Simulation summary

According to DFT (r2SCAN), orthorhombic Ag1 Ba1 In4 (Cmcm) has a cell volume per atom of 27.2 Å^3/atom.
At the DFT (r2SCAN) level, D023 MnPd3 (I4/mmm) shows a cell volume per atom of 14.9 Å^3/atom. Experimentally, it has a volume of 14.83 Å³/atom (diffraction).
At the HSEsol level, orthorhombic Ba4 In6 O13 (Iba2) shows a cell volume per atom of 15.3 Å^3/atom. In the lab, it shows a volume of 15.51 Å³/atom (diffraction).
According to r²SCAN+rVV10, AgBr2 (C2/m) has a cell volume per atom of 27.2 Å^3/atom.
At the revTPSS level, orthorhombic Ca1 Zn2 (Imma) shows a cell volume per atom of 20.2 Å^3/atom.
According to DFT (r2SCAN), BaAu2SiSe4 (I222) has a cell volume per atom of 27.8 Å^3/atom.
According to r²SCAN+rVV10, hexagonal As2 Au1 Na5 (P63/mmc) has a cell volume per atom of 24.3 Å^3/atom.
According to DFT (r2SCAN), orthorhombic Gd1 O3 Ti1 (Pnma) has a cell volume per atom of 11.7 Å^3/atom.
According to r²SCAN+rVV10, monoclinic Br5 Cd2 K1 (P21/m) has a cell volume per atom of 33.2 Å^3/atom.
At the DFT (r2SCAN) level, Pt2Si (I4/mmm) shows a cell volume per atom of 15.4 Å^3/atom. When Pt2Si (I4/mmm) is measured, the volume is 15.49 Å³/atom (diffraction).
According to DFT (r2SCAN), monoclinic As1 N1 Sr2 Zn1 (P21/m) has a cell volume per atom of 22.6 Å^3/atom.
According to DFT (r2SCAN), CeGeSi (I41md) has a cell volume per atom of 21.8 Å^3/atom.
According to DFT (r2SCAN), orthorhombic Ba4 P6 Pd5 Pt1 (Immm) has a cell volume per atom of 20.7 Å^3/atom.
According to r²SCAN+rVV10, hexagonal Fe1 La6 Tl2 (P-62m) has a cell volume per atom of 31.1 Å^3/atom.
According to DFT (PBEsol), hexagonal C2 Cr1 Ti1 (P63/mmc) has a cell volume per atom of 8.9 Å^3/atom.
According to hybrid DFT (HSE06), tetragonal Mg2 N2 Zn1 (I4/mmm) has a cell volume per atom of 11.9 Å^3/atom.
At the DFT (r2SCAN) level, tetragonal Au2 Si2 Th1 (I4/mmm) shows a cell volume per atom of 19.1 Å^3/atom.
At the DFT (r2SCAN) level, monoclinic La1 Mo1 O4 (P21/c) shows a cell volume per atom of 18.0 Å^3/atom.
According to DFT (r2SCAN), orthorhombic Nb2 Ru3 Zn1 (Cmmm) has a cell volume per atom of 15.0 Å^3/atom.
According to r²SCAN+U, monoclinic Ni1 O6 V2 (C2/m) has a cell volume per atom of 11.0 Å^3/atom. In experiments on Ni1 O6 V2 (P-1), the volume is 10.88 Å³/atom (diffraction).
At the r²SCAN+rVV10 level, KC3O5N4H (P-1) shows a cell volume per atom of 11.8 Å^3/atom. Measurements on it find a volume of 12.18 Å³/atom (173 K, diffraction).
According to r²SCAN+rVV10, orthorhombic Ge1 Mg1 Pt2 (Cmcm) has a cell volume per atom of 15.9 Å^3/atom.
At the hybrid DFT (HSE06) level, trigonal Ca1 Mg2 N2 (P-3m1) shows a cell volume per atom of 13.0 Å^3/atom.
At the DFT (r2SCAN) level, hexagonal N3 Sc4 Zn1 (P63/mmc) shows a cell volume per atom of 13.6 Å^3/atom.